First-principles data

Compound & Space group & System & Method & Remark & Result & observed \\
\hline
wurtzite SiGe & P63mc & +2% uniaxial strain along [1-100] & Tersoff (force field) & - & lowest zone-center optical phonon frequency (negative if imaginary) 123.4 1/cm & - \\
RbKCd2F6 & Fm-3m & - & HSE06@PBE & - & calculated E$_{g}$^dir 5.035 eV & - \\
In$_{2}$GaAlSb$_{4}$ & P3m1 & - & PBEsol & - & lowest zone-center optical phonon frequency (negative if imaginary) 25.71 1/cm & - \\
TiPbS$_{2}$Se$_{2}$ & P3m1 & - & r2SCAN+rVV10 & - & density of states within about 0.2 eV of the Fermi energy 0.201 states/eV per atom & - \\
cubic SrTiO$_{3}$ & - & +2% uniaxial deformation along [110] & HSEsol & - & calculated E$_{g}$^dir 3.511 eV & unstrained SrTiO3 (Pm-3m): smallest direct gap 3.85 eV (spectroscopic ellipsometry at room temperature) \\
antifluorite Na$_{2}$Se & - & +1% isotropic strain within the (110) plane & PBEsol & without LO-TO splitting & highest Γ-point phonon frequency 181 1/cm & - \\
GeSc$_{2}$SeTe$_{3}$ & Imm2 & - & SevenNet-l3i5 (machine-learned potential) & - & volume 28 Å³ per atom & - \\
ordered AlP$_{0.5}$As$_{0.5}$ & Cc & - & HSE06@PBE & - & calculated E$_{g}$ 2.1 eV & - \\
geikielite (MgTiO$_{3}$) & R-3 & - & HSE06 & - & calculated E$_{g}$^dir 5.327 eV & band gap 3.7 eV (298 K) \\
AgNiCuAl & P4mm & - & PW91 & - & density of states within about 0.2 eV of the Fermi energy 0.384 states/eV per atom & - \\
VSnS4 & - & sheet & PBE & doubtful & magnetic moment per atom 0.1 μB per atom & - \\
Ta$_{5}$VN$_{3}$ & Cm & - & r2SCAN & - & volume 13 Å³ per atom & - \\